Formula  Symmetry  Case  Theory  Remark  Result  experiment
K2Se  Pnma  temperature: 300  r²SCAN  -  four-phonon contribution to the total scattering rate of heat-carrying phonons at 300 K (BTE, r2SCAN) 21 %; phonon mean free path at 50% cumulative lattice thermal conductivity at 300 K (BTE, r2SCAN) 4.8 nm  -
Rh4SiP  P4/mmm  -  r²SCAN  -  ΔHf -0.81 eV atom⁻¹  -
LaScZn2  P4/mmm  no spin  r²SCAN  -  ρ_calc 5.90 g/cm3; E_coh per atom 3.07 eV atom⁻¹; total density of states (TDOS) at EF 1.041 per eV per atom  -
KBaInBr4  Cc, #9  -  r2SCAN+rVV10  -  atomic volume 33.3 Å³ per atom  -
AgSn3P4  Pm-3m, #221  -  PBEsol  -  G 48 GPa; tensile modulus 122 GPa  -
Ca2P  R-3m  -  r2SCAN+rVV10  -  theoretical band-gap energy 0.00 eV  -
ordered TiSe0.5S0.5  P-6m2, #187  -  r²SCAN  -  ρ_calc 5.39 g/cm3; formation energy with respect to competing phases 11 meV atom⁻¹; E_coh per atom 5.17 eV atom⁻¹; total density of states (TDOS) at EF 0.17 per eV per atom  -
Ca2Mg4Cd5  Ibam  -  PBEsol  -  ΔHf -0.20 eV atom⁻¹  -
Ca2Nb2O7  Cc, #9  -  evGW0 from r2SCAN  -  minimum direct band gap (evGW0) 4.14 eV  -
rosiaite-type CaSb2O6  -  carriers: electrons  full matrix elements in PBEsol, on HSE06's bands  -  mobility of electrons from a full-matrix-element calculation 92 cm² V⁻¹ s⁻¹  -
LaRuOsGe2  I-4m2, #119  -  r2SCAN+rVV10  -  atomic volume 18.6 Å³ per atom  -
Sr4MgRh6Sb6  Im-3m  -  r²SCAN  -  ρ_calc 7.53 g/cm3; formation energy with respect to competing phases 60 meV atom⁻¹; E_coh per atom 4.12 eV atom⁻¹; total density of states (TDOS) at EF 0.32 per eV per atom  -
cubic Laves phase ThRu2  -  -  r2SCAN, for the best-conducting or the mean polarisation  above a zero of ε1 at 0.32 eV that is too damped to count  lowest plasmon resonance energy (max-conductivity or avg. polarization) 11.01 eV  -
Ra2RhH4  I4/mmm, #139  -  PBEsol  -  atomic volume 18.6 Å³ per atom  -
LiAg6In  Fm-3m, #225  -  r²SCAN  -  atomic volume 17.5 Å³ per atom  -
V3BeN  Cmcm, #63  -  r²SCAN  -  net magnetic moment μ 0.00 Bohr magnetons per atom  -
GaTeCl  Cmc21  -  r2SCAN+rVV10  -  ρ_calc 4.48 g/cm3; E_coh per atom 3.16 eV atom⁻¹  GaTeCl (phase not stated): density 4.17 g/cm³
RbGaSb2  P21/m, #11  -  r2SCAN+rVV10  -  ΔHf -0.34 eV atom⁻¹  -
As3P  R3m, #160  -  r²SCAN  -  atomic volume 22.9 Å³ per atom  -
Zr2B2S  R-3m, #166  -  PBEsol  -  ΔHf -1.27 eV atom⁻¹  -
LiAlO2  P4/nmm, #129  -  r2SCAN+rVV10  -  wavenumber of the softest optical phonon 188 cm⁻¹; maximum zone-center phonon frequency with LO-TO splitting 981 cm⁻¹; summed width of the hyperbolic frequency windows 474 cm⁻¹  -
ZnAl2SiP4  Pc, #7  -  r2SCAN+rVV10  -  ρ_calc 2.87 g/cm3; formation energy with respect to competing phases 18 meV atom⁻¹; E_coh per atom 4.07 eV atom⁻¹  -
YGa2  P6/mmm, #191  -  r²SCAN  -  atomic volume 20.8 Å³ per atom  volume 21.10 Å³/atom (diffraction)
Sc2In3  P4/m, #83  -  LDA  -  net magnetic moment μ 0.00 Bohr magnetons per atom  -